Simulation summary

According to DFT (PBEsol), NiTa (P4/nmm, tetragonal) (remark: without LO-TO splitting) has a top zone-centre optical mode of 226 cm⁻¹.

At the DFT (PBEsol) level, LuLaMgSiO6 (R3, rhombohedral) shows a static dielectric constant κ of 20.0.

According to SCAN+rVV10, rutile molybdenum dioxide (P4_2/mnm, tetragonal) has a density of states within about 0.2 eV of the Fermi energy of 0.196 states/eV per atom, a spin polarisation near the Fermi level of 100 % and a maximum spin magnetic moment on a single atom of 1.851 Bohr magnetons.

At the r2SCAN meta-GGA level, GaInZn3S6 (R3m, rhombohedral) (remark: doubtful: the cells may differ in a second way, such as a distortion that only some of them made, so their differences needn't come from the stated change) shows a ΔE_f of -0.84 eV per atom.

At the DFT (PBEsol) level, Ga4MgSr (P-6m2, hexagonal) shows a ΔE_f of -0.36 eV per atom.

According to r2SCAN meta-GGA, Sn2RbCsBr6 (R32, rhombohedral) has a ΔE_f of -1.44 eV per atom.

At the DFT-LDA level, Hf5Hg (P4/mmm) shows a ΔE_f of -0.08 eV per atom.

According to PET-MAD-S 1.6 (machine-learned potential), Ga2AgKS4 (I-42m, tetragonal) has a ΔE_f of -0.82 eV per atom.

According to HSE06 hybrid DFT, In2MgGeN4 (I-42m, tetragonal) has a computed energy band gap of 1.99 eV.

At the DFT-LDA level, SiH3I (Pmn2_1, orthorhombic) shows an atomic volume of 16.2 Å^3/atom. As measured, SiH3I (P21/c) has a volume of 19.59 Å³/atom (diffraction).

At the RPA@r2SCAN level, MoW (Fd-3m, cubic) shows a ΔE_f of 0.00 eV per atom.

According to GFN1-xTB (tight binding), Al4NP3 (Amm2, orthorhombic) (at p = 12 GPa) has an atomic volume of 17.1 Å^3/atom.